Simulation summary

Formula & Space group & Theory & Formation enthalpy [eV/atom] & measured \\
\hline
RbSb & P2$_{1}$2$_{1}$2$_{1}$ & DFT-LDA & -0.45 & formation enthalpy -100 kJ/mol, or -0.5182 eV/atom (298.15 K, National Bureau of Standards selected value) \\